Calculated properties

Within r²SCAN, yttrium gold antimonide (Y<sub>3</sub>Au<sub>3</sub>Sb<sub>4</sub>) in I-43d (-1.2% biaxial strain in the (001) plane) is found to have a volume of 24 Å³ per atom. As measured, unstrained Y3Au3Sb4 (I-43d) has a volume of 23.66 Å³/atom (diffraction).

Within PET-OMat-S (machine-learned potential), the Mn-Co-Ni compound MnCoNi in P3m1 is found to have a volume of 11 Å³ per atom.

tetragonal TiBaO<sub>3</sub> (+1% biaxial strain in the (001) plane) was studied in PBEsol, where its volume equals 13 Å³ per atom. When unstrained TiBaO3 (P4mm) is measured, the volume is 12.86 Å³/atom (diffraction).

Within PBEsol, SiO<sub>2</sub> in Cmce (+1.5% uniaxial strain along [010]) is found to have a volume of 18 Å³ per atom. As measured, unstrained SiO2 (P3121) has a volume of 12.58 Å³/atom (diffraction).

lanthanum yttrium oxide (LaYO<sub>3</sub>) in Cm (-1% biaxial strain in the (001) plane) was studied in LDA, where its volume equals 14 Å³ per atom.

Within PBEsol, hafnium tantalum titanium silicide (HfTaTi<sub>2</sub>Si<sub>4</sub>) in Pm is found to have a volume of 15 Å³ per atom.

the Ta-W compound TaW in Cmmm (+2.4% biaxial strain in the (001) plane) was studied in EAM (force field), where its volume equals 17 Å³ per atom.

Within WC, barium zirconium tin oxide (Ba<sub>4</sub>ZrSnO<sub>8</sub>) in C2/m is found to have a volume of 17 Å³ per atom.